Simulation summary

GaCsP2 (#19) was studied in AMSET without the carriers' screening of phonons (r2SCAN's bands fitted to HSE06's, with spin-orbit coupling), where its AMSET-calculated hole mobility μh at 900 K equals 1 cm² V⁻¹ s⁻¹, its maximum p-type power factor at 900 K from AMSET equals 11.0 μW/(cm K²), its AMSET-predicted Seebeck coefficient α at nh = 10¹⁹ cm⁻³ and T = 900 K equals 654 uV/K, its ZT_max (p-type, T = 900 K, κph assumed) equals 0.80, its hole drift mobility along the second-best axis at T = 900 K from AMSET equals 2 cm² V⁻¹ s⁻¹ and its hole POP scattering rate at 900 K (undoped crystal) equals 513.3 per ps.

Within MPB, on r2SCAN with the gap of HSE06, Be2Ga4Sn2SiO14 (P31) is found to have a lower wavelength bound of a waveguide's anomalous-dispersion regime of 562 nm.

Within r²SCAN, Pb5BiTe6 (P-3m1) is found to have a Fermi velocity (RMS average) of 4.32 10⁵ m/s, a plasma energy along the a direction of 2.73 eV, a plasma frequency along the b axis of 2.73 eV and a ħω_p,c of 1.67 eV.

Experimentally, SiO2 (P3221) has a volume of 12.56 Å³/atom (diffraction). SiO2 (#190) was studied in r²SCAN, where its V/N equals 18.8 Å3/atom.

RhLi4H5 (#87) was studied in r²SCAN, where its net magnetization equals 0.00 Bohr magnetons per atom.

When AgMgSb (I-4c2) is measured, the thermal conductivity is 0.85 W/(m K) (300 K, less the electrons' part, fit to measured lattice thermal conductivity). α-AgMgSb (temperature: 300) was studied in HSE06 (remark: k-mesh untested), where its largest principal value of the lattice thermal conductivity tensor at 300 K (HSE06, phonon BTE) equals 0.53 W m⁻¹ K⁻¹, its isotropic average of κl at 300 K in the absence of isotopic disorder (HSE06 Boltzmann transport calculation) equals 0.53 W m⁻¹ K⁻¹, its phonon thermal conductivity along a at 300 K from the BTE with HSE06 force constants equals 0.53 W m⁻¹ K⁻¹, its HSE06 phonon thermal conductivity in the b direction at 300 K from Boltzmann transport theory equals 0.53 W m⁻¹ K⁻¹ and its lattice thermal conductivity along the c axis at 300 K (BTE, HSE06) equals 0.53 W m⁻¹ K⁻¹.

Al3BS6 (#14) was studied in r²SCAN, where its K0 equals 32 GPa.

The (101) surface of Mo2NH2 (Fdd2) was studied in r²SCAN (remark: perhaps lowered by a distortion), where its surface energy equals 0.26 J m-2.

Within r²SCAN, the (100) surface of Sr3GeN2 (#127) is found to have a surface energy of 0.70 J m-2.

Within HSE06, YIrH6 (R-3m) is found to have a computed Eg (direct) of 3.79 eV.

InZn2AuSb8 (#4) (temperature: 600, bands: hse06, carriers: holes, doping: 19) was studied in r2SCAN's bands fitted to HSE06's (with spin-orbit coupling), where its band-gap energy of the bands employed, from HSE06 with spin-orbit coupling (SOC) equals 0.48 eV.

Within Boltzmann equation in PET-MAD, on a structure that the potential relaxed and DFT didn't, Cu2BaGeO4 (#142) (temperature: 300) is found to have an average lattice thermal conductivity at 300 K from the Boltzmann transport equation with a machine-learned potential of 1.49 W m⁻¹ K⁻¹, a lattice contribution to the thermal conductivity at 300 K, maximum over all directions (Boltzmann transport, machine-learnt potential) of 2.01 W m⁻¹ K⁻¹, a phonon thermal conductivity κph in the direction where it is lowest, from the Boltzmann equation with an ML potential at 300 K of 1.23 W m⁻¹ K⁻¹, a κph anisotropy ratio (max/min, 300 K, MLFF + BTE) of 1.64, a mean lattice contribution to the thermal conductivity at 300 K with all elements monoisotopic (Boltzmann equation, machine-learnt potential) of 1.49 W m⁻¹ K⁻¹ and an average phonon linewidth-to-frequency ratio at 300 K from the Boltzmann transport equation with a machine-learned interatomic potential of 4.16 %.

ErCoSi (Pnma) was studied in r2SCAN+DMFT at 600 K with a fixed double counting, paramagnetic, with an assumed rate for phonons (remark: with mostly assumed scattering), where its ρ(T = 600 K) calculated within DMFT equals 120 μΩ cm and its DFT+DMFT thermopower S(600 K) equals -2 uV/K.

Within HSE06, Ta13RhO34 (#1) is found to have a computed band gap Eg of 3.44 eV.

Within r²SCAN, Al2V4TiC3 (#166) is found to have a V/N of 11.5 Å3/atom.

CuBiTe (#62) was studied in r2SCAN+rVV10, where its modulus of rigidity (G) equals 16 GPa and its Young's modulus (Y) equals 44 GPa.

Within DD-RSH-CAM with spin-orbit coupling, AlRhO3 (R-3) is found to have an offset of the lowest direct gap above the band gap calculated with DD-RSH-CAM of 0.02 eV.

Pd3Ca6BaO12 (#5) was studied in r²SCAN, where its K0 equals 115 GPa.

Within r2SCAN+rVV10, GaLiCsF5 (#15) is found to have a computed band gap Eg of 6.95 eV.

Ag3O (#162) was studied in r2SCAN+rVV10, where its K0 equals 122 GPa.

wurtzite BeTe was studied in HSEsol, where its V/N equals 21.9 Å3/atom.

Within Boltzmann equation in r2SCAN+rVV10, MgIn2SnAs4 (I-42m) is found to have a fraction of the phonon thermal conductivity carried by interband tunneling at 300 K (r2SCAN BTE) of 0.67 %, a max/min LTC anisotropy at 300 K (DFT-r2SCAN + BTE) of 1.01, a lowest directional κL at 300 K (r2SCAN, phonon BTE) of 12.52 W m⁻¹ K⁻¹, an average frequency-normalised phonon broadening at 300 K from r2SCAN including dispersion interactions of 0.9 % and a κl,avg (300 K, phonon BTE, r2SCAN) of 12.61 W m⁻¹ K⁻¹.

Within r2SCAN+rVV10, Sn2Zn3P4Te (#119) (temperature: 300) is found to have a lattice contribution to the thermal conductivity at 300 K, maximized over direction (Boltzmann equation, r2SCAN functional) of 23.04 W m⁻¹ K⁻¹, an isotope-pure κph at T = 300 K, averaged over directions (BTE, r2SCAN) of 21.02 W m⁻¹ K⁻¹, a fractional four-phonon contribution to the inverse lifetime of heat-carrying phonons at 300 K from Boltzmann transport theory at the r2SCAN level of 17.0 %, a phonon mean free path at which the normalized cumulative κL reaches 0.5 (BTE with r2SCAN, T = 300 K) of 185.9 nm, a lattice thermal conductivity κa at 300 K from r2SCAN BTE calculations of 23.04 W m⁻¹ K⁻¹ and a component of the lattice thermal conductivity tensor along b at 300 K (DFT-r2SCAN, BTE) of 23.04 W m⁻¹ K⁻¹.

The (001) surface of Sc2KTe4 (#10) was studied in r²SCAN, where its work function φ equals 2.92 eV.

Within Boltzmann equation in r2SCAN+rVV10, GaHg2CuTe4 (#82) (temperature: 300) (remark: without scattering by electrons) is found to have a κl,avg (300 K, phonon BTE, r2SCAN) of 1.28 W m⁻¹ K⁻¹, a lowest directional κL at 300 K (r2SCAN, phonon BTE) of 1.28 W m⁻¹ K⁻¹ and a max/min LTC anisotropy at 300 K (DFT-r2SCAN + BTE) of 1.01.

HfOS (#87) (carriers: electrons) was studied in HSE06, where its smallest principal electron effective mass (HSE06) equals 0.89 m₀, its effective mass m* of electrons along the axis of largest mass from the HSE06 hybrid functional equals 1.28 m₀, its assured electron density-of-states effective mass (HSE06) equals 1.73 m₀, its electron complexity factor (HSE06) equals 1.9, its assured n-type complexity factor calculated with the HSE06 hybrid functional equals 1.9 and its smallest HSE06 direct gap between the first and second conduction bands near the band edge equals 0.37 eV.

Zr3O4 (#25) was studied in r²SCAN, where its V/N equals 12.1 Å3/atom.

Lu2Sc2C3 (I213) (temperature: 600, bands: hse06, carriers: holes, doping: 19) was studied in AMSET without the carriers' screening of phonons (r2SCAN's bands fitted to HSE06's, with spin-orbit coupling), where its AMSET-calculated hole mobility μh at 600 K equals 87 cm² V⁻¹ s⁻¹, its hole drift mobility along the second-best axis at T = 600 K from AMSET equals 87 cm² V⁻¹ s⁻¹, its Fröhlich scattering fraction for holes in the impurity-free crystal at 600 K equals 97 %, its hole POP scattering rate at 600 K (undoped crystal) equals 67.6 per ps, its hole mobility at p = 10¹⁹ cm⁻³ and 600 K (AMSET) equals 79 cm² V⁻¹ s⁻¹ and its hole conductivity σp from AMSET (10¹⁹ holes/cm³, 600 K) equals 127 S/cm.

Hg2In4Pb3 (P-3m1) was studied in r²SCAN, where its computed band gap Eg equals 0.00 eV.

Within r2SCAN+U with the gap of HSE06, with independent particles, Rh15FeO24 (#7) is found to have an Im(ñ) of the film at 365 nm of 1.93 and an optical constant n of the film at a wavelength of 365 nm of 4.09.

Within r²SCAN, Li2MgB4 (R-3m) is found to have a ρ of 1.76 g/cc, an E_compound − E_competing phases of 50 meV/atom, an E_coh of 4.41 eV/atom and a DOS(EF) of 0.20 per eV per atom.

Within r2SCAN+U, BaNi2F6 (P-31m) is found to have a frequency of the most intense infrared-active mode of 357 cm-1, an IIR of the most intense line of 1039 km/mol per formula unit, a ΣI_IR/V (all modes) of 13.44 km/mol per Å³, an IR intensity ratio I_max/ΣI of 57 % and an ω_max(Γ) without LO-TO splitting of 459 cm-1.